compound, symmetry, system, measured, method, remark, result
NbO, -, "thin (110)-oriented layer, around 8 Å in thickness", -, optB88-vdW, -, "near-Fermi-level density of states (DOS, window half-width ≈ 0.2 eV) 0.707 states/eV per atom"
AlBN2, -, isolated sheet, -, PBE, -, IP 5.29 eV
InSbSTe2, R3m, "sheet, 1 layer", -, PBE+D3(BJ), -, formation energy -0.14 eV/atom
monoclinic Hf2ZrS6, C2/m, -, -, PET-OMAD-S+D3(BJ) (machine-learned potential), -, K0 50 GPa
W, Im-3m, "(110) surface, 8.9 Å film", "work function = 5.22 eV (bcc, (110) face)", PW91, -, workfunction 4.92 eV
δ-WN(11-20), P-6m2, t_film = 4.3 Å, -, PET-OMAD-S (machine-learned potential), -, surface formation energy 2.23 J m-2
2H-WSSe, P6_3mc, "isolated sheet, 3 ML", -, PBE+D3(BJ), doubtful, conduction band minimum below the vacuum level 3.30 eV
rock-salt SrO(001), -, t_film = 15.6 Å, -, WC, -, IP 3.63 eV
alpha-Zr, P63/mmc, "(10-10) surface, 8.3 Å film", Zr (P63/mmc): work function = 4.05 eV (photoelectric measurement), RPBE, -, workfunction 4.27 eV
Ta2Nb2C3, R3m, "Mo substituting for Nb (3-fold site), 1 in 8", -, LDA, -, "near-Fermi-level density of states (DOS, window half-width ≈ 0.4 eV) 0.402 states/eV per atom"
tetragonal Zr2GeSiO8, I-4, -, -, PBE, -, theoretical energy gap 3.95 eV
SnReS3Se, P3m1, "Al substituting for Sn, 1 in 4", -, PBE+D3(BJ), -, "near-Fermi-level density of states (DOS, window half-width ≈ 0.4 eV) 0.411 states/eV per atom"
monoclinic IrCoSi2(100), P2_1, t_film = 13.7 Å, -, r²SCAN, -, workfunction 4.82 eV
monoclinic InBiSbAsSeTe5, Pm, -, -, PBE+D3(BJ), -, enthalpy of mixing ΔH_mix from the Pm end members Bi2SbAsSeTe5 and In2SbAsSeTe5 -0.599 meV atom⁻¹
3R-MoS2, -, -1% biaxial strain in the (0001) plane, "unstrained MoS2 (3R, R3m): a = 3.16, c = 18.33 Å", rev-vdW-DF2, -, lattice parameter a 3.120 Å; c-axis length 18.56 Å
SnS2, -, "point defect Se_{S} in a sheet, on 1 of 24 sublattice sites", -, HSE06+D3(BJ), -, IP 7.33 eV